DFT results

r2SCAN meta-GGA run on TmFe6Sn6 (P6/mmm) finished: imaginary part of the interband dielectric function at 3 eV = 19, imaginary part of the interband dielectric function at 5 eV = 9.5
r2SCAN meta-GGA run on Cr2PaB6 (No. 71) finished: ε1 at 633 nm = -0.48, absorptive part ε2 of the complex permittivity for 633 nm light = 24
r2SCAN+U run on Mn3TeO8 (No. 36) finished: average volume per atom = 12 Å3/atom
r2SCAN meta-GGA run on Au3Pd4Sc (No. 139) finished: formation enthalpy = -0.5 eV atom⁻¹
r2SCAN+rVV10 run on MnTe (No. 11) finished: formation enthalpy = -0.5 eV atom⁻¹ [experiment: MnTe (P63/mmc): formation enthalpy -109 kJ/mol (at 298 K, from electromotive forces at 300–450 K)]
r2SCAN meta-GGA run on half-Heusler GaPtTa finished: electron occupation of the 4p subshell per gallium atom = 2.5, occupied Ga 4p band center relative to the valence band maximum = -2.54 eV
r2SCAN+rVV10 run on Rb4AsCl (No. 141) finished: average electron effective mass = 0.21 m0
r2SCAN meta-GGA run on ordered MnSb0.5As0.5 (No. 187) finished: mean atoms-in-molecules (AIM) charge on Mn = 0.77 e, mean atoms-in-molecules (AIM) charge on Sb = -0.62 e, mean atoms-in-molecules (AIM) charge on As = -0.93 e
r2SCAN meta-GGA run on WVAsP (No. 31) finished: resistivity–mean free path product along the worst axis = 42.8 ×10⁻¹⁶ Ω m²
r2SCAN+rVV10 run on TlK3Cl6 (No. 14) finished: shortest Tl–Cl bond length = 2.59 Å, shortest K–Cl bond length = 3.02 Å
r2SCAN meta-GGA run on Zn5Pt5La2 (No. 47) finished: La 5d projected DOS at the Fermi level (states/eV per La atom) = 0.84, La 4f projected DOS at the Fermi level (states/eV per La atom) = 0.082, Pt 5d projected DOS at the Fermi level (states/eV per Pt atom) = 0.19, Zn 3d projected DOS at the Fermi level (states/eV per Zn atom) = 0.012
r2SCAN meta-GGA run on Ir4Fe3 (No. 139) finished: mean atoms-in-molecules (AIM) charge on Fe = 0.52 e, mean atoms-in-molecules (AIM) charge on Ir = -0.39 e
r2SCAN+rVV10 run on C11H11NO3 (No. 2) finished: average volume per atom = 9 Å3/atom
r2SCAN+U+rVV10 run on MnCdCs2Cl6 (No. 225) finished: net magnetic moment μ = 0.0 μB/atom
r2SCAN+rVV10 shifted to the HSE06 gap run on NaIn2PaSe4 (P2/m) finished: refractive index n for 589 nm light polarised nearly normal to the b–c plane = 3.12, n (E ∥ b, λ = 589 nm) = 3.49, n (λ = 589 nm, E at 3° to c) = 4.03
r2SCAN meta-GGA run on MnFe2Sn3 (Cmmm) finished: N(EF) = 0.62 per eV per atom
r2SCAN+rVV10 run on GaCsGeSe3 (No. 63) finished: shortest Ga–Se bond length = 2.37 Å, shortest Ge–Se bond length = 2.79 Å, shortest Cs–Se bond length = 3.63 Å
r2SCAN meta-GGA run on OsNa4H6 (No. 167) finished: formation enthalpy = -0.3 eV atom⁻¹
r2SCAN meta-GGA run on Mo7V (No. 123) finished: Bader volume averaged over V sites = 10.8 Å^3, Bader volume averaged over Mo sites = 16.0 Å^3
r2SCAN meta-GGA run on Cr3GaN (P21/m) finished: electric field gradient Vzz at Ga = 6.98 ×10²¹ V/m², asymmetry parameter η of the Ga EFG tensor = 0.80, magnitude of the Ga quadrupole coupling constant = 28.9 MHz, Ga NQR frequency ν_NQR (highest line) = 15.9 MHz, electric field gradient Vzz at N = 0.33 ×10²¹ V/m², asymmetry parameter η of the N EFG tensor = 0.67
r2SCAN meta-GGA run on CaSi6N8 (No. 44) finished: theoretical Eg^dir = 4.07 eV
r2SCAN+rVV10 run on C7H5BrO2 (No. 14) finished: Bader volume averaged over C sites = 9.5 Å^3, Bader volume averaged over H sites = 5.1 Å^3, Bader volume averaged over O sites = 16.6 Å^3, Bader volume averaged over Br sites = 31.6 Å^3
r2SCAN meta-GGA run on ordered Ti3Ga0.5Al0.5 (No. 187) finished: Ti–Ti nearest-neighbor distance = 2.79 Å, shortest Ti–Ga bond length = 2.82 Å, shortest Ti–Al bond length = 2.83 Å
r2SCAN meta-GGA run on Ga2Au3Rb (No. 62) finished: average volume per atom = 22 Å3/atom [experiment: volume 21.82 Å³/atom (293 K, diffraction)]
HSE06 hybrid DFT run on Ag4SBr2 (No. 11) finished: theoretical Eg^dir = 2.11 eV, bandgap calculated with spin–orbit coupling (SOC) = 1.58 eV
r2SCAN+rVV10 run on AcAgTlBr5 (No. 15) finished: theoretical minimum direct band gap with spin-orbit coupling = 3.44 eV
r2SCAN meta-GGA run on 6H-perovskite Ru2LaBa3O9 finished: Bader volume averaged over Ba sites = 23.8 Å^3, Bader volume averaged over La sites = 17.6 Å^3, Bader volume averaged over Ru sites = 9.9 Å^3, Bader volume averaged over O sites = 13.8 Å^3
r2SCAN meta-GGA run on La3CrS6 (Pnnm) finished: elastic constant C44 = 49.7 GPa, elastic constant C55 = 43.3 GPa, elastic constant C66 = 33.4 GPa
r2SCAN+U run on Cr2YTmO8 (No. 22) finished: hole effective density of states (Nv) at 300 K = 3.9e+20 cm⁻³, splitting between the top valence band and the next same-spin band = 0.01 eV, ΔE to VB top of opposite spin = 2.08 eV
r2SCAN+U run on NpNaCsBr5 (No. 15) finished: average volume per atom = 42 Å3/atom
r2SCAN+rVV10 run on Nb4CuSe8 (No. 12) finished: imaginary part of the interband dielectric function at 3 eV = 10, imaginary part of the interband dielectric function at 5 eV = 11
r2SCAN meta-GGA run on NiMnP4 (No. 10) finished: net magnetic moment μ = 0.0 μB/atom